stannite-type silver zinc tin sulfide
functional: HSE06
theoretical minimum direct band gap: 1.35 eV

GaY3S6 (Cmc21)
functional: HSE06
theoretical minimum direct band gap: 3.11 eV
experimental value: band gap = 2.88 eV (powder, optical absorption edge)

Bi2SnTe4 (R-3m)
functional: HSE06
theoretical minimum direct band gap: 0.67 eV

YLa3O6 (R-3)
functional: HSE06
theoretical minimum direct band gap: 5.39 eV
theoretical band gap with SOC: 5.37 eV
density: 5.75 g/cc
energy above the convex hull of competing phases: 1 meV/atom